AlBAs₂ (R3m, #160) | PET-OMAD-S (machine-learned potential) (remark: without LO-TO splitting) | top zone-centre optical mode: 622 cm^-1
ZrAg₂Zn (Fm3̄m, #225) | DFT-LDA (remark: without LO-TO splitting) | top zone-centre optical mode: 190 cm^-1
O3-NaCoO2 (R-3m), +0.5% biaxial strain in the (0001) plane | PET-OMAD-S (machine-learned potential) | cell volume per atom: 9.4 Å³ per atom
cubic Li₂S | revPBE | cell volume per atom: 16.4 Å³ per atom [observed: volume = 15.62 Å³/atom (diffraction)]
w-BN (P63mc) | DFT (PBEsol) | frequency of the lowest Γ-point optical mode (negative values denote imaginary frequencies): 468.6 cm^-1 | average lattice thermal conductivity at 300 K: 699.3 W/(m K) | κ_ph(300 K) perpendicular to the c axis: 718.2 W/(m K) | phonon thermal conductivity along the c-axis at 300 K: 661.5 W/(m K) | average κ_L at 300 K (isotopically pure): 1297 W/(m K) [observed: BN (F-43m): thermal conductivity = 760 W/(m K) (300 K); BN (hexagonal (α-BN), P63/mmc): thermal conductivity = 2.9 W/(m K) (along c); BN (phase not stated): thermal conductivity = 390 W/(m K) (polycrystal, in the basal plane, 300 K, pyrolytic, 4.4% porosity)]
wurtzite ZnS, under uniaxial strain of -0.5% in the [0001] direction | DFT (PBEsol) | bulk modulus K: 81 GPa [observed: unstrained ZnS (P63mc): bulk modulus = 76 GPa (single crystal)]
Na (Im3̄m, #229) | DFT (r2SCAN) | cell volume per atom: 37.7 Å³ per atom [observed: volume = 37.71 Å³/atom (5 K, diffraction)]
Li (Im3̄m, #229) | DFT-LDA | cell volume per atom: 18.5 Å³ per atom [observed: volume = 21.61 Å³/atom (293 K, diffraction)]
In (I4/mmm, #139), at a pressure of 2 GPa | DFT-LDA | density of states within about 0.2 eV of the Fermi energy: 0.377 states/eV per atom | average Fermi velocity: 16.68 10⁵ m/s
Zr₂VCN₂ (P3m1, #156), fixed Ti₂VCN₂ cell | optB88-vdW | density of states within about 0.2 eV of the Fermi energy: 0.325 states/eV per atom
hcp Y, at a pressure of 3 GPa | PW91 | density of states within about 0.2 eV of the Fermi energy: 1.925 states/eV per atom | average Fermi velocity: 2.649 10⁵ m/s
LuN2 (Fm-3m) | DFT (PBEsol) | density of states within about 0.2 eV of the Fermi energy: 1.224 states/eV per atom | average Fermi velocity: 3.565 10⁵ m/s | Drude plasma energy ħω_p averaged over directions: 7.130 eV | (ρλ)_avg over directions: 4.806 10⁻¹⁶ Ω m²
fluorite-type AuGa₂ | DFT (PBE) | heat of formation: -0.25 eV/atom
rock-salt HfN, at a pressure of 3 GPa | DFT (PBE) | cell volume per atom: 11.5 Å³ per atom [observed: HfN (Fm-3m) at ambient pressure: volume = 11.53 Å³/atom (diffraction)]
Sn₃SiO₈ (Immm, #71) | DFT-LDA | hole effective mass m_h* harmonically averaged over directions: 1.354 m_0 | mixing energy relative to SnO₂ and SiO₂ in the P42/mnm structure: 87.69 meV atom⁻¹
Hg₂STe (P4̄m2, #115) | Stillinger-Weber (force field) | cell volume per atom: 29.1 Å³ per atom
SbAl (I4₁/amd, #141) | DFT (PBEsol) | frequency of the lowest Γ-point optical mode (negative values denote imaginary frequencies): -89.40 cm^-1
alpha-MoB2 (P6/mmm) | DFT (PBEsol) | c33: 413.4 GPa | c44: 156.7 GPa | highest phonon frequency at q = 0 for the cell used in the calculation: 850.2 cm^-1 | VRH Poisson's ratio: 0.279 | aggregate compressional wave velocity V_P: 8.476 km s⁻¹ | v_t (polycrystal): 4.690 km s⁻¹
MoNbSi (P3m1), on the lattice of TaNbSi | DFT (r2SCAN) | density of states within about 0.2 eV of the Fermi energy: 0.614 states/eV per atom | average Fermi velocity: 5.710 10⁵ m/s | Drude plasma energy ħω_p averaged over directions: 5.634 eV | intraband plasma energy for polarisation parallel to the basal plane: 5.746 eV | ħω_p,c: 5.402 eV | (ρλ)_avg over directions: 9.523 10⁻¹⁶ Ω m²
NiB (Cmcm), -2.4% biaxial strain in the (100) plane | DFT (PBEsol) | density of states within about 0.2 eV of the Fermi energy: 0.297 states/eV per atom | average Fermi velocity: 4.324 10⁵ m/s | Drude plasma energy ħω_p averaged over directions: 4.744 eV | (ρλ)_avg over directions: 11.45 10⁻¹⁶ Ω m² | strain energy per atom: 12.28 meV atom⁻¹ | ⟨σ_∥⟩ (tension positive): -11.04 GPa
Sn₅Si₃ (P4̄3m, #215) | DFT (r2SCAN) (remark: doubtful: it includes the strain energy of another functional's geometry) | heat of formation: 0.15 eV/atom
Sr3NBi (Pm-3m) | PET-OMAD-S (machine-learned potential) | aggregate compressional wave velocity V_P: 4.259 km s⁻¹ | v_t (polycrystal): 2.704 km s⁻¹ | elastic-constant Debye temperature T_D: 292.9 K
NiAs-type ScTe (P6₃/mmc, #194), under uniaxial strain of +2.4% in the [0001] direction | DFT (PBE) | density of states within about 0.2 eV of the Fermi energy: 0.851 states/eV per atom | average Fermi velocity: 3.202 10⁵ m/s | strain energy per atom: 2.277 meV atom⁻¹ | uniaxial stress (+ tensile, − compressive): 1.127 GPa
TiH2 (P42/mnm) | LDA (VWN) (remark: doubtful: it includes the strain energy of another functional's geometry) | ΔE vs. fluorite phase: 259.9 meV atom⁻¹
AlB2-type ZrB₂ | DFT (r2SCAN) | density of states within about 0.2 eV of the Fermi energy: 0.100 states/eV per atom
Hf2NbC2N (P3m1) | DFT (PBE) | theoretical bandgap: 0.00 eV
RhPtAl₂ (P4/mmm, #123) | DFT (PBEsol) | heat of formation: -1.01 eV/atom
AlAg (P3m1, #156) | DFT (r2SCAN) | theoretical bandgap: 0.00 eV
KO₃Br (R3m, #160) | DFT (PBE) | cell volume per atom: 18.8 Å³ per atom [observed: volume = 16.95 Å³/atom (diffraction)]
Hf₃NbB₈ (P6/mmm, #191) | PET-OMAD-S (machine-learned potential) | cell volume per atom: 9.6 Å³ per atom
TiSiC₂ (P4̄m2, #115) | DFT (PBEsol) | elastic-constant Debye temperature T_D: 592.8 K
rhombohedral BaTiO₃, +1% biaxial strain parallel to (0001) | DFT (r2SCAN) | out-of-plane strain ε_⊥ for the (0001) orientation: -0.256 %